Simulation summary

| crystal | space group | theory | result | expt. |
|---|---|---|---|---|
| Ta2CSe2 | P-3m1 | r²SCAN+D4 | decomposition energy (negative if stable) -64 meV per atom; density of states at the Fermi energy 0.17 per eV per atom | - |
| Zn2AsI | I-42d | r²SCAN+rVV10 | magnetic moment per atom 0.0 μB/atom | - |
| ReMnB2 | Pmc2_1 | r2SCAN | formation energy -0.4 eV atom⁻¹ | - |
| Mn4N3 | I4/mmm | r2SCAN | magnetic moment per atom 0.1 μB/atom | - |
| La4O2NTe2F | C222 | r2SCAN | bulk modulus 67 GPa | - |
| NaYMg2Cd4Te8 | P-3m1 | r2SCAN | bulk modulus 36 GPa | - |
| La2O3 (lanthanum oxide) | Cmc2_1 | HSE06 | volume 17 Å^3/atom | La2O3 (Ia-3): volume 18.62 Å³/atom (diffraction) |
| AlTiB2O6 | C2/c | r²SCAN+U | calculated density 4.02 g/cm3; decomposition energy (negative if stable) 8 meV per atom | - |